DFT results

compound	space group	case	theory	volume [Å³/atom]	experiment
ordered In0.5Ga0.5P	P3m1	-	PET-MAD-S 1.6 (machine-learned potential)	23.0	-
Sr3MnSb2O9	P63/mmc	-	PBE+U	14.4	-
ordered Hf0.5Ti0.5Si	Pmmm	-	LDA	15.2	-
GeSiN2O	Cm	-1.5% strain applied along the [010] axis	PET-OMAD-S+D3(BJ) (machine-learned potential)	12.4	-
ordered W0.5Mo0.5SSe	P3m1	-	rev-vdW-DF2	19.4	-
In4Au	Ccce	+2% (010) biaxial strain	PET-MAD-S 1.6 (machine-learned potential)	24.8	-
TiPbLi2O4	I-4m2	4 GPa	PBE	12.3	-
2H-WSSe	-	-	rev-vdW-DF2	19.4	-
BaSrTi2O6	P4/mmm	+0.75% biaxial strain in the (001) plane	PET-OMat-S (machine-learned potential)	12.8	-
Pb3HfSn2O9	Cmmm	-	r2SCAN	13.7	-
Sn8CuAu	C222	-	MACE-MPA-0 (machine-learned potential)	25.4	-
AlInO3	R3m	-	r²SCAN+D3(BJ)	11.7	-
InP	P-6m2	-	r2SCAN	21.6	InP (F-43m): volume 25.27 Å³/atom (diffraction)
ordered Cd0.5Hg0.5S	P3m1	-2.4% (10-10) biaxial strain	PET-OMAD-S (machine-learned potential)	24.5	-
TiCrLiO4	Imma	-	rigid-ion Morse (force field)	10.6	-
8H-ZnS	P63mc	4 GPa	LDA	18.2	ZnS (8-layer polytype, P63mc) at ambient pressure: volume 19.71 Å³/atom (diffraction)
Li2Se	Fm-3m	at 4 GPa	PBEsol	16.0	Li2Se (Fm-3m) at ambient pressure: volume 18.05 Å³/atom (diffraction)
Rb2Au2Zr2PN3	Fmm2	-	PET-OMAD-S (machine-learned potential)	24.9	-
AlPAs2	P-3m1	-	LDA	20.9	-
ordered GaP0.4As0.4Sb0.2	R3m	-0.8% (10-10) biaxial strain	PBE	23.5	-
AlTh	Cmcm	+3.6% strain applied along the [100] axis	r²SCAN+rVV10	27.0	-
Hg3S2Te	C2	C2 order with 13% unlike pairs	LDA	23.3	-
CdHgSe2	Pmn21	-	LDA	27.8	-
Ti3ScC4	Cmmm	-3% (010) biaxial strain	GFN1-xTB (tight binding)	9.6	-
Ag6Mg	I4/mmm	-1% strain applied along the [100] axis	PET-OMat-S (machine-learned potential)	18.0	-
ordered ZnTe0.75S0.25	Cm	+3% strain applied along the [010] axis	CHGNet 0.3.0 (machine-learned potential)	27.7	-
ScGaAl2N4	Cm	-	PBE	12.0	-
Zintl phase TlNa	-	-	PBE	28.3	volume 26.19 Å³/atom (diffraction)
Cd7S6Se	R3m	-1% (0001) biaxial strain	PBE	26.3	-
InBNP	P-6m2	1 GPa	PBEsol+D3(BJ)	15.6	-
Tl3AsSe3	R3m	-	TPSS	29.5	volume 28.50 Å³/atom (diffraction)
WTaTe4	P-6m2	-	rev-vdW-DF2	26.2	-